Task: estimate the PBEsol result for zinc-blende BP (biaxially strained by -1.2% in the (001) plane).
Answer: average electron effective mass 0.31 m_0
Measurements on unstrained BP (zincblende, F-43m) find an electron mass of 0.67 m_e (300 K).

Task: estimate the revPBE result for 1T-PdTe₂ (at p = 2 GPa).
Answer: calculated bandgap energy 0.0 eV
Experimentally, PdTe2 (C6, P-3m1) at ambient pressure has a band gap of 0 eV (a metal, no gap).

Q: What does r2SCAN give for cubic InCuAg (#216)?
A: The elastic Debye temperature θD is 162.1 K.

Q: What does PET-OMat-S+D3(BJ) (machine-learned potential) give for Li3Sb (Fm-3m) (+0.8% uniaxial strain along [110])?
A: The strain energy per atom is 0.240 meV/atom and the applied uniaxial stress (σ > 0 for tension) is 0.564 GPa.

Task: estimate the GFN1-xTB (tight binding) result for orthorhombic SiGe (#51).
Answer: volume 23 Å3/atom

Q: What does r2SCAN give for cubic Mo₂NbTa (#225) (at the lattice parameters of TaWMo₂)?
A: The K0 is 262 GPa.

Task: estimate the GFN1-xTB (tight binding) result for cubic Cu₄I₃Br (#215).
Answer: hole conductivity effective mass (directional harmonic mean) 1.045 m_0, polycrystalline shear modulus in the Voigt-Reuss-Hill approximation 16.61 GPa, aggregate Young's modulus Y (VRH) 45.12 GPa, highest Γ-point phonon frequency of the simulation cell 186.0 1/cm, E_mix (ref. CuBr and CuI, both F4̄3m) 4.467 meV/atom and Poisson's ratio (Hill) 0.358

Task: estimate the SevenNet-0 (machine-learned potential) result for hcp Cd (#194) (at p = 1 GPa).
Answer: volume 22 Å3/atom
Experimentally, Cd (P63/mmc) at ambient pressure has a volume of 21.59 Å³/atom (diffraction).

Q: What does PBEsol give for hexagonal ZnTe (#186)?
A: The K0 is 50 GPa.
When ZnTe (cubic ZnS type, F-43m) is measured, the bulk modulus is 51 GPa (mean cation polyhedral modulus, equals crystal's by symmetry).

Q: What does PET-OMAD-S (machine-learned potential) give for rhombohedral TlSbTe₂ (#166)?
A: The elastic stiffness coefficient c44 is 30.28 GPa, the Poisson's ratio (Hill) is 0.276, the polycrystalline longitudinal sound velocity is 2.762 km/s, the aggregate shear-wave velocity VS is 1.537 km/s and the elastic Debye temperature θD is 160.1 K.

Q: What does PBEsol on HSE06 bands + spin-orbit coupling give for rutile SnO₂ (#136)?
A: The direction-averaged μe at room temperature is 338.5 cm2/V·s, the electron mobility perpendicular to the c axis at room temperature is 290.0 cm2/V·s, the μn (∥ c, T = 300 K) is 435.6 cm2/V·s, the electron mobility μn (avg. in strained plane, T = 300 K) is 290.0 cm2/V·s and the out-of-plane electron mobility at room temperature under in-plane strain is 435.6 cm2/V·s.
Measurements on it find an electron mobility of 260 cm²/(V s) (single crystal, undoped), an electron mobility of 255 cm²/(V s) (cassiterite, lattice mobility) and an electron mobility of 240 cm²/(V s) (rutile, highest reported, undoped).

Task: estimate the PBEsol result for kotulskite (PdTe) (#194).
Answer: DOS near EF (about ±0.2 eV) 0.472 states/eV per atom, avg. Fermi velocity vF 6.005 10⁵ m/s, ħω_p (directional average) 5.929 eV, ħω_p,c 6.802 eV, ρ × λ (directional average) 9.485 10⁻¹⁶ Ω m² and ρ0λ within the basal plane 11.74 10⁻¹⁶ Ω m²

Q: What does PBE give for tetragonal RuLaSi (#129)?
A: The DOS near EF (about ±0.2 eV) is 0.707 states/eV per atom.

Q: What does PET-MAD-S 1.6+D3(BJ) (machine-learned potential) give for rhombohedral AlF₃ (remark: without LO-TO splitting)?
A: The highest optical phonon frequency at Γ is 693 1/cm.

Q: What does PBEsol give for CaMg2 (P63/mmc)?
A: The volume is 28 Å3/atom.
Experiment gives it a volume of 28.74 Å³/atom (293 K, diffraction).

Task: estimate the PBEsol result for tetragonal Al₂GaP₂As (#119).
Answer: frequency of the lowest Γ-point optical mode (negative values denote imaginary frequencies) 90.62 1/cm, directionally averaged lattice thermal conductivity κL at room temperature 37.40 W/m-K, lattice thermal conductivity κ⊥ (normal to c) at room temperature 42.08 W/m-K and direction-averaged lattice contribution to the thermal conductivity at room temperature with every element isotopically pure 38.14 W/m-K

Task: estimate the PET-OMAD-S (machine-learned potential) result for half-Heusler ScNiSb (F-43m).
Answer: volume 18 Å3/atom

Task: estimate the PBE result for Na2HgO2 (I4/mmm).
Answer: heat of formation -1.1 eV atom⁻¹

Task: estimate the r2SCAN result for tetragonal SnSiO₄ (#82).
Answer: calculated direct band gap 4.188 eV

Q: What does PET-OMAD-S (machine-learned potential) give for LaMg2 (Fd-3m)?
A: The volume is 27 Å3/atom.
As measured, it has a volume of 28.27 Å³/atom (diffraction).

Q: What does PBEsol give for B1 NaCl?
A: The volume is 22 Å3/atom.
Measurements on NaCl (Fm-3m) find a volume of 22.43 Å³/atom (298 K, diffraction).

Task: estimate the SevenNet-l3i5 (machine-learned potential) result for cubic AlCd₂Zr (#225).
Answer: heat of formation 0.0 eV atom⁻¹

Q: What does r2SCAN give for Hf2TiNbN4 (I-4m2)?
A: The volume is 11 Å3/atom.

Q: What does r2SCAN give for hexagonal GaTi₂ (#194)?
A: The volume is 16 Å3/atom.
In experiments on it, the volume is 16.15 Å³/atom (diffraction).

Q: What does PET-OMAD-S (machine-learned potential) give for rock-salt CsBr (Fm-3m)?
A: The K0 is 12 GPa.
Measurements on CsBr (CsCl structure, Pm-3m) find a bulk modulus of 15.93 GPa (298 K, from single-crystal elastic constants).

Task: estimate the r2SCAN result for tetragonal AlGaSb₂ (#115) (biaxially strained by +1.2% in the (001) plane).
Answer: strain perpendicular to the (001) plane -1.120 %

Q: What does GW (G0W0@PBE) give for tetragonal PtS (biaxially strained by -3% in the (001) plane)?
A: The calculated bandgap energy is 0.9 eV.
Experimentally, unstrained PtS (P42/mmc) has a band gap of 0.64 eV (thermal gap).

Q: What does r2SCAN give for AlB2-type ScB₂ (#191) ([112̄0]–[0001] shear strain: +4.5%)?
A: The e-ph coupling constant is 0.324 and the electron mean free path at room temperature is 13.11 nm.

Task: estimate the MEAM (force field) result for fluorite-type Al₂Pt (biaxially strained by +3% in the (110) plane) (remark: without LO-TO splitting).
Answer: highest optical phonon frequency at Γ 504 1/cm

Q: What does r2SCAN give for rhombohedral TaSiC₂ (#160)?
A: The volume is 12 Å3/atom.

Task: estimate the BLYP+D3(BJ) result for Mg2PI (R-3m).
Answer: volume 23 Å3/atom

Task: estimate the LDA result for cubic BAs (F-43m) (+1.2% biaxial strain in the (001) plane).
Answer: average electron effective mass 0.30 m_0